- Ag3Tl3TeSe5 (space group Cm): PET-MAD-S 1.6 (machine-learned potential) bulk modulus B0 58 GPa
- HfTi3C2N2 (space group Pmmm): PET-MAD-S 1.6 (machine-learned potential) bulk modulus B0 255 GPa
- Sr2Ag2CoO2S2 (space group I4/mmm): r2SCAN bulk modulus B0 80 GPa
- CdPt5Sb (space group P4/mmm): PBEsol bulk modulus B0 200 GPa
- AuRhO2 (space group R-3m): LDA bulk modulus B0 207 GPa
- Al4NP3 (space group Amm2): GFN1-xTB (tight binding) bulk modulus B0 72 GPa
- Cd3Zn5S8 (space group P3m1): PBEsol bulk modulus B0 70 GPa
- MgCdSi2Sb4 (space group I-4): PBEsol bulk modulus B0 49 GPa
- Ba3GeSn2O9 (space group P-3m1): PBEsol bulk modulus B0 155 GPa
- WMoRu2 (space group P4/mmm): HSE06 bulk modulus B0 326 GPa
- InGaY4As6 (space group Cm): MACE-MPA-0 (machine-learned potential) bulk modulus B0 50 GPa
- ZrTiCl6 (space group Fm-3m): SevenNet-l3i5 (machine-learned potential) (remark: not the ground state) bulk modulus B0 41 GPa
- NaAlPb2O6 (space group R3): HSE06 bulk modulus B0 128 GPa
- NaIrS2 (space group R3m): PBEsol bulk modulus B0 77 GPa
- BaCa3Te4 (space group P4/mmm): PBEsol bulk modulus B0 37 GPa
- Ti6InSi (space group P-6m2): PBEsol bulk modulus B0 130 GPa
- Ta2WMoN4 (space group Pmm2): MACE-MPA-0 (machine-learned potential) bulk modulus B0 430 GPa
- Sc2PdCu (space group P4/mmm): PET-OMAD-S (machine-learned potential) bulk modulus B0 101 GPa
- Pb2SnS2Te (space group P-3m1): PET-OMAD-S (machine-learned potential) bulk modulus B0 51 GPa
- Cu2PdZn4 (space group I4/mmm): HSE06 bulk modulus B0 101 GPa
- PtNi2Si2 (space group P4/mbm): PBEsol bulk modulus B0 216 GPa
- BeCd3Se2Te2 (space group C2): SevenNet-0 (machine-learned potential) bulk modulus B0 42 GPa
- In6P3Sb2As (space group C2/m): r2SCAN bulk modulus B0 69 GPa
- RhCdAuZn3 (space group I4/mmm): PET-OMat-S (machine-learned potential) bulk modulus B0 97 GPa
- TaNb3 (space group P2/m): PBEsol bulk modulus B0 188 GPa
- WP2 (space group C2/m): PBEsol bulk modulus B0 207 GPa; vs expt.: WP2 (Cmc21): bulk modulus 234 GPa (equation-of-state fit to compression data)
- YAgF4 (space group P4/mmm): PET-MAD-S 1.6 (machine-learned potential) bulk modulus B0 87 GPa
- TiSi3C4 (space group P3m1): PET-OMAD-S (machine-learned potential) bulk modulus B0 195 GPa
- Mg2AgInSe4 (space group Cm): PET-MAD-S 1.6 (machine-learned potential) bulk modulus B0 44 GPa
- Al5GaSn (space group P4/mmm): PET-OMAD-S (machine-learned potential) bulk modulus B0 64 GPa
- Y2AgAuS4 (space group Pm): PBEsol bulk modulus B0 67 GPa
- VRuPt2 (space group P4/mmm): PET-OMat-S (machine-learned potential) bulk modulus B0 252 GPa